Computed values

[PBEsol+SOC] Gd2AsN (space group P4/mmm, no. 123): density of electronic states g(E) within roughly 0.2 eV on either side of the Fermi level = 0.083 states/eV per atom, maximum site-projected spin moment = 6.761 μB, max. abs. orbital moment on a single atom = 0.023 μB
[r²SCAN] Ta2W2Ru (space group I4/mmm): mean atomic volume = 16.2 Å3/atom
[r²SCAN] CdPbPAs (space group R3m, no. 160): mass density = 6.197 g/cc, nearest-neighbor distance averaged over all atoms = 2.608 angstrom, lattice parameter a = 4.327 angstrom, length of lattice vector c = 21.09 angstrom, average nearest-neighbor distance at the 4-coordinate Pb site = 2.720 angstrom
[PBEsol] ordered Mg0.75Zn0.25S (space group P-43m, no. 215): low-frequency dielectric constant = 7.3
[GW (G0W0 from PBE)] beta-cristobalite SiO2 (space group I-42d, no. 122), +1.5% biaxial strain in the (110) plane: calculated direct band gap = 8.820 eV; vs measured: unstrained SiO2 (P42/mnm): optical gap 8.75 eV (single crystal, 290 K, optical absorption threshold)
[PET-OMAD-S (machine-learned potential)] KBeP (space group P63/mmc) (remark: without LO-TO splitting): highest optical phonon frequency at Γ = 603 cm⁻¹
[rVV10] In3GaSe3S (space group R3m, no. 160): G_H = 14.77 GPa, VRH-averaged elastic modulus E = 37.99 GPa, elastic constant C11 = 67.24 GPa, elastic constant C12 = 21.56 GPa, elastic constant C13 = 15.51 GPa, elastic constant C33 = 38.18 GPa
[r²SCAN] CaRu2S6 (space group P-31m): B_0 = 102 GPa
[r²SCAN] Sr2TiRuO6 (space group I4/m), at 10 GPa: lattice parameter a = 5.435 angstrom, length of lattice vector c = 7.745 angstrom, mass density = 6.100 g/cc, nearest-neighbor distance averaged over all atoms = 2.058 angstrom, smallest first-neighbour distance of titanium = 1.919 angstrom, longest center-to-vertex distance in the Ti coordination polyhedron = 1.924 angstrom
[r²SCAN] ZrSiO4 (space group I41/a, no. 88), on the lattice of ZrGeO4: nearest-neighbor distance averaged over all atoms = 1.762 angstrom, average nearest-neighbor distance at the 4-coordinate Si site = 1.674 angstrom
[PBEsol] Rh2Ga2Sn (space group P-3m1): B_0 = 139 GPa
[PET-MAD-S 1.6 (machine-learned potential)] HfZn3Ga3 (space group R-3m, no. 166): lowest optical-branch frequency at the BZ center (negative for an imaginary mode) = 25.35 cm⁻¹
[LDA] CaWF6 (space group Fm-3m): G_H = 23.56 GPa, VRH-averaged elastic modulus E = 64.28 GPa, elastic constant C11 = 216.3 GPa, elastic constant C12 = 10.45 GPa, elastic constant C44 = 2.66 GPa, Poisson's ratio ν_H in the Hill approximation = 0.364
[HISS] Sc5Al2N7 (space group R-3m, no. 166), +1% biaxial strain in the (0001) plane: calculated direct band gap = 3.177 eV
[r²SCAN] Ag2ZnSiS2Se2 (space group Fmm2, no. 42): mean atomic volume = 22.4 Å3/atom
[EAM (force field)] Pd6FeCoAg4 (space group I4/mmm, no. 139) (remark: not the ground state): transverse elastic wave velocity in the polycrystal = 1.996 km/s, elastic-constant Debye temperature T_D = 272.2 K
[r²SCAN] Co2HfSi2 (space group I4/mmm, no. 139), -2% biaxial strain in the (110) plane: mean atomic volume = 12.7 Å3/atom
[optB86b-vdW] Al4BSb5 (space group R3m, no. 160) (remark: doubtful: it includes the strain energy of another functional's geometry): ΔE_f = 0.06 eV per atom
[HSE06] Au3C (space group R-3m): ΔE_f = 0.90 eV per atom
[r²SCAN] TaCu2Al (space group P4/mmm, no. 123): basal-plane ρλ = 12.01 10⁻¹⁶ Ω m², ρλ along the c-axis = 9.107 10⁻¹⁶ Ω m²
[HSE06] GaAl3N3As (space group Pm, no. 6): calculated E_gap = 0.00 eV
[GAM] CsBe4P3 (space group P4/mmm, no. 123), +1% uniaxial strain along [100]: elastic strain energy = 0.720 meV atom⁻¹, σ (uniaxial, tension positive) = 1.412 GPa
[HSE06] Hf2NbAs (space group P4/mmm, no. 123): lowest optical-branch frequency at the BZ center (negative for an imaginary mode) = 92.38 cm⁻¹
[r²SCAN] calcite CaCO3 (space group R-3c), +0.75% biaxial strain in the (10-10) plane: mean atomic volume = 12.4 Å3/atom; vs measured: unstrained CaCO3 (R-3c): volume 12.24 Å³/atom (diffraction)